When AgGa2LiTe4 in I-4 is calculated with DD-RSH-CAM, the computed energy gap is 2.1 eV.

When Al2As5In3 in I-4m2 is calculated with B3PW91, the computed energy gap is 1.4 eV.

When HfIr2Sc2 in P-3m1 is calculated with N12-SX, the computed energy gap is 0.0 eV.

When Au6Hg2Pt3Zn in Cmm2 ((100) in-plane biaxial strain of -1%) is calculated with HSE06, the computed energy gap is 0.0 eV.

We ran HSE06 on Ge2Si5Sn in R3m and found that its computed energy gap is 0.6 eV.

When BFS in P3m1 (keeping the BSeF lattice) is calculated with HSE06+D3(BJ), the computed energy gap is 5.0 eV.

When zirconium(III) nitride (ZrN) in P-62m ((0001) in-plane biaxial strain of +1.2%) is calculated with HSE06, the computed energy gap is 0.0 eV. Experimentally, unstrained ZrN (Fm-3m) has a band gap of 0 eV (a metal, no gap).

When As5B2Ga3 in Imm2 is calculated with HSE06, the computed energy gap is 1.3 eV.

We ran SCC-DFTB (tight binding) on bct elemental silicon in I4/mmm and found that its computed energy gap is 1.1 eV. Measurements on Si (diamond structure, Fd-3m) find a band gap of 1.11 eV.

We ran r2SCAN on AsBeCs in C2/m and found that its computed energy gap is 1.9 eV.

When AsCa4ClTe2 in I4/mmm (keeping the Ca4SbTe2Cl lattice) is calculated with r²SCAN50, the computed energy gap is 4.6 eV.

When Lu3Ni2O6 in I4/mmm (keeping the La3Ni2O6 lattice) is calculated with r2SCAN, the computed energy gap is 0.0 eV.

When hafnium(IV) silicate (HfSiO4) in P21/m is calculated with DD-r²SCANH, the computed energy gap is 8.0 eV. As measured, HfSiO4 (amorphous) has a band gap of 6.0 eV.

When Al4S2Se3Te in P1 is calculated with GW (G0W0@HSE06), the computed energy gap is 3.8 eV.

We ran PBEsol on Al5AsNP3 in R3m and found that its computed energy gap is 0.0 eV.

When Ti2CrN in R-3m is calculated with optB86b-vdW+SOC, the computed energy gap is 0.0 eV.